GFN1-xTB (tight binding) gives body-centered cubic Nb a mean atomic volume of 19 A^3/atom. In experiments on it, the volume is 18.56 Å³/atom (diffraction). PET-OMat-S (machine-learned potential) predicts that zinc blende AlAs has a mean atomic volume of 24 A^3/atom. Measurements on AlAs (F-43m) find a volume of 22.67 Å³/atom (diffraction). AM05 gives cubic VCr3 (Fm-3m) a mean atomic volume of 11 A^3/atom. bond-order (force field) gives zinc blende GaAs (-3% biaxial strain in the (111) plane) a mean atomic volume of 22 A^3/atom. Experimentally, unstrained GaAs (F-43m) has a volume of 22.59 Å³/atom (diffraction).